Calculated properties

| Crystal | Symmetry | Method | Result | expt. |
|---|---|---|---|---|
| clinopyroxene magnesium metagermanate | C2/c | r²SCAN | volumetric mass density 4.43 g/cm³; atomisation energy per atom 5.17 eV atom⁻¹ | MgGeO3 (ilmenite, R-3): density = 4.97 g/cm³ |
| Cu₃Mo₂O₉ | P2₁/m | r²SCAN | V/N 14 A^3/atom | Cu3Mo2O9 (Pna21): volume = 13.74 Å³/atom (diffraction) |
| Ti₂VO₅ | C2/c | HSE | ΔHf -3.0 eV atom⁻¹ | - |
| Nb₄N₅ | I4/m | r²SCAN | G 171 GPa; Young's modulus E 429 GPa | - |
| Ca2BN2F | Pnma | diffusion Monte Carlo on cohesion (with LDA's fixed nodes, against r²SCAN) | change in cohesive energy on going from DFT to diffusion QMC -0.12 eV atom⁻¹ | - |
| KPtBi₂ (01-15) | R3m | r²SCAN | specific surface energy 0.4 J m-2 | - |
| bilayer Ruddlesden-Popper Sr₃Mo₂O₇ | - | r²SCAN | V/N 14 A^3/atom | - |
| Heusler Co2FeGe | Fm-3m | r²SCAN | strain at ultimate tensile strength (UTS) 16 %; theoretical tensile strength σ_max in the cubic [001] direction 17.84 GPa | - |
| γ-phosphorus(V) nitride | - | HSE | theoretical direct band gap 4.82 eV | - |
| HfSe | P-6m2 | r²SCAN | net spin moment 0.0 μ_B/atom | - |
| perovskite strontium chromite | - | PBEsol+DMFT at 600 K, paramagnetic | m*/m_band (DMFT) 3.14; DMFT electronic specific heat coefficient per formula unit 25.2 mJ/(mol K²); largest single-axis instantaneous local moment from dynamical mean-field theory 2.26 Bohr magnetons; maximum persistent local moment μ_loc (one Cartesian component, paramagnetic DMFT) 1.66 Bohr magnetons; DMFT gap in the paramagnetic phase 0.0 eV | - |
| LaRuSi₂ | P2₁/m | r²SCAN | volumetric mass density 6.43 g/cm³; energy relative to competing phases -25 meV atom⁻¹; atomisation energy per atom 5.77 eV atom⁻¹; DOS(EF) 0.42 per eV per atom | - |
| Mg2ZnO3 | Immm | HSE | theoretical electronic band gap 4.8 eV | - |
| rhombohedral BiAlO₃ (10-14) | - | r²SCAN | specific surface energy 1.2 J m-2 | - |
| AgAl₅S₈ (311) | F-43m | r²SCAN | specific surface energy 0.5 J m-2 | - |
| CuAl₃P₂Se₂ | P-4m2 | r²SCAN | theoretical electronic band gap 1.2 eV | - |